DFT-r2SCAN run on Pr2WN4 [Fddd] finished: volume = 17 Å³/atom
r2SCAN+U+rVV10 run on Tl4CrI6 [Cccm] finished: volume = 36 Å³/atom; vs expt.: volume = 35.57 Å³/atom (diffraction)